{"formula": "InBiPI", "case": "atomically thin sheet", "xc": "HSE06", "remark": "doubtful", "ionization potential (IP) [eV]": 4.3}
{"formula": "WMoTe4", "case": "sheet", "xc": "PW91", "CBM depth below vacuum [eV]": 3.8}
{"formula": "Zn4SSe3", "sg": "#6", "xc": "Stillinger-Weber (force field)", "energy relative to the Cm ordering with 42% unlike pairs [meV atom⁻¹]": 1.054}
{"formula": "Fe2OF3", "sg": "#31", "xc": "PBEsol", "remark": "not the ground state", "largest single-site spin moment (m_max) [Bohr magnetons]": 3.862}
{"formula": "BaEuHf2O6", "sg": "#123", "xc": "PBEsol", "net spin moment [μB/atom]": 0.7}
{"formula": "LaSb5O12", "sg": "R-3m", "case": "-2.4% biaxial strain in the (0001) plane", "xc": "HSEsol", "calculated direct gap Eg,dir [eV]": 4.757}
{"formula": "SnBiSbS4", "case": "atomically thin sheet", "xc": "PET-MAD-S 1.6 (machine-learned potential)", "formation energy [eV atom⁻¹]": -0.4}
{"formula": "ZrGa2", "sg": "#70", "xc": "rSCAN", "density of states within about 0.2 eV of the Fermi energy [states/eV per atom]": 0.673}
{"formula": "MnCoNi6", "sg": "#123", "case": "under biaxial strain of +1.5% in the (001) plane", "xc": "MACE-MPA-0 (machine-learned potential)", "mean atomic volume [Å³/atom]": 11}
{"formula": "BiSb3SeTe5", "sg": "Cm", "xc": "SevenNet-0+D3(BJ) (machine-learned potential)", "remark": "without LO-TO splitting", "maximum zone-center phonon frequency (no LO-TO splitting) [1/cm]": 167}
{"formula": "Pb2SeTe", "sg": "#8", "xc": "HSE06@PBE", "calculated direct gap Eg,dir [eV]": 0.951, "measured": "PbSe0.5Te0.5 (alloy, Fm-3m): band gap 0.3 eV (300 K, optical gap)"}
{"formula": "ScIn2AlO6", "sg": "P-6m2", "xc": "LDA", "bulk modulus B0 [GPa]": 191}